| compound | space group | case | lab value | theory | result |
|---|---|---|---|---|---|
| rhombohedral ordered Sn₀.₄Ge₀.₆Se₀.₂Te₀.₈ | R3m | - | - | HSE | calculated smallest direct gap 0.893 eV |
| monoclinic ordered BeCd₀.₅Zn₀.₅SeS | C2 | - | - | HSE | calculated smallest direct gap 3.368 eV; hole eff. mass (directional harmonic avg.) 0.403 mₑ; Voigt–Reuss–Hill shear modulus 36.41 GPa; polycrystalline Young's modulus (Hill) 93.66 GPa; Poisson's ratio νH in the Hill approximation 0.286; longitudinal wave speed cL in a polycrystal 5.242 km s⁻¹ |
| tetragonal ordered Hg₀.₅Cd₀.₅C₂N₂S₂ | I4̄ | fixed HgZnC₄N₄S₄ cell | unstrained Hg0.5Cd0.5C2N2S2 (I-4): band gap 3.27 eV | HSE | calculated smallest direct gap 3.758 eV |
| monoclinic ordered Hf₀.₅Zr₀.₅S₂ | P2/m | biaxially strained by -2.4% in the (001) plane | - | r2SCANh | calculated smallest direct gap 1.733 eV |
| monoclinic BaTiAs₂O₈ | C2/m | - | - | HSE | calculated smallest direct gap 4.456 eV |
| TaRuSb | F-43m | - | - | DSH | calculated smallest direct gap 2.447 eV |
| baddeleyite-type TaNO | - | - | smallest direct gap 2.67 eV (powder, optical) | GGA-PBEsol | calculated smallest direct gap 2.083 eV |
| tetragonal Ba₂HFCl₂ | P4̄m2 | fixed Sr₂HFCl₂ cell | - | GGA-PBEsol | calculated smallest direct gap 3.309 eV |
| ZnO | P63/m | - | ZnO (P63mc): band gap 3.2 eV (300 K) | GW (G0W0@HSE06) | calculated smallest direct gap 3.410 eV |
| monoclinic Sr₂SiS₄ | P2₁/m | - | band gap 4.35 eV (monoclinic P21/m, powder, diffuse reflectance) | GGA-PBEsol | calculated smallest direct gap 2.868 eV |
| rhombohedral TlBiS₂ | R3̄m | - | band gap 0.4 eV | r2SCANh | calculated smallest direct gap 1.090 eV |
| AlBN2 | Pmn21 | - | - | LC-ωPBE | calculated smallest direct gap 11.56 eV |